SrV<sub>10</sub>O<sub>15</sub> (Cmce); r²SCAN+U; calculated minimum direct band gap 0.86 eV
Ca<sub>3</sub>MgTe<sub>4</sub> (Cmmm); DFT-HSE06; calculated minimum direct band gap 2.45 eV; calculated electronic band gap E<sub>g</sub> with SOC included 1.92 eV
HoCrO<sub>4</sub>Cl (C2/m); DFT-HSE06 (remark: 4f levels left out); calculated minimum direct band gap 2.75 eV; calculated electronic band gap E<sub>g</sub> with SOC included 2.39 eV
AgScS<sub>2</sub> (R3m); HSE06+D3; calculated minimum direct band gap 2.94 eV; crystallographic density D<sub>x</sub> 4.51 g/cm^3; energy relative to competing phases 21 meV/atom
Tl<sub>2</sub>Ag<sub>2</sub>GeTe<sub>4</sub> (Fmm2); DFT-HSE06; calculated minimum direct band gap 0.93 eV; calculated electronic band gap E<sub>g</sub> with SOC included 0.59 eV
CuGa<sub>5</sub>O<sub>8</sub> (F-43m); DFT-HSE06; calculated minimum direct band gap 0.39 eV
Cu<sub>2</sub>BeGeS<sub>4</sub> (I-42m); r²SCANh; calculated minimum direct band gap 1.54 eV; calculated electronic band gap E<sub>g</sub> with SOC included 1.43 eV; crystallographic density D<sub>x</sub> 4.08 g/cm^3; energy relative to competing phases 17 meV/atom
MgTeO4 (P2/c); DFT-HSE06; calculated minimum direct band gap 3.76 eV
Ag<sub>3</sub>VO<sub>4</sub> (I-42m); DFT-HSE06; calculated minimum direct band gap 2.32 eV
Sc4C3 (I-43d); DFT-HSE06; calculated minimum direct band gap 1.01 eV
Au2O3 (Fdd2); DFT-HSE06; calculated minimum direct band gap 2.81 eV
matlockite (PbClF) (P4/nmm); DFT-HSE06; calculated minimum direct band gap 4.59 eV [observed: band gap 5.2 eV (single crystal, reflection spectroscopy)]
AgIn<sub>3</sub>As<sub>2</sub>S<sub>2</sub> (P-4m2); HSE06+D3; calculated minimum direct band gap 0.79 eV; crystallographic density D<sub>x</sub> 5.42 g/cm^3; energy relative to competing phases 43 meV/atom
Ga<sub>3</sub>SiCN<sub>3</sub> (Pm); DFT-HSE06; calculated minimum direct band gap 3.86 eV; crystallographic density D<sub>x</sub> 5.49 g/cm^3; energy relative to competing phases 62 meV/atom
TlGeS<sub>2</sub> (Pnma); DFT-HSE06; calculated minimum direct band gap 2.35 eV
rock-salt ScN (Fm-3m); DFT-HSE06; calculated minimum direct band gap 2.01 eV [observed: smallest direct gap 2.1 eV (rock-salt)]
Ca<sub>2</sub>TiO<sub>4</sub> (Pbam); DFT-HSE06; calculated minimum direct band gap 4.41 eV; crystallographic density D<sub>x</sub> 3.77 g/cm^3; energy relative to competing phases 73 meV/atom
K<sub>2</sub>Ge<sub>2</sub>O<sub>5</sub> (Cc); DFT-HSE06; calculated minimum direct band gap 4.90 eV; crystallographic density D<sub>x</sub> 3.26 g/cm^3; energy relative to competing phases 4 meV/atom
Cs<sub>2</sub>SiB<sub>4</sub>O<sub>9</sub> (C2); DFT-HSE06; calculated minimum direct band gap 6.45 eV; calculated electronic band gap E<sub>g</sub> with SOC included 6.45 eV
ordered Sr<sub>0.5</sub>Ca<sub>0.5</sub>O<sub>2</sub> (C2); DFT-HSE06; calculated minimum direct band gap 5.60 eV; calculated electronic band gap E<sub>g</sub> with SOC included 5.08 eV
GaAsSe (Pnma); DFT-HSE06; calculated minimum direct band gap 1.71 eV; calculated electronic band gap E<sub>g</sub> with SOC included 1.68 eV
Cu<sub>2</sub>ZnSnTe<sub>2</sub>Se<sub>2</sub> (C2); DFT-HSE06; calculated minimum direct band gap 0.60 eV
NaGeN (P6<sub>3</sub>mc); DFT-HSE06; calculated minimum direct band gap 3.01 eV; calculated electronic band gap E<sub>g</sub> with SOC included 2.66 eV
CdUF6 (Fm-3m); DFT-HSE06; calculated minimum direct band gap 3.54 eV; calculated electronic band gap E<sub>g</sub> with SOC included 3.34 eV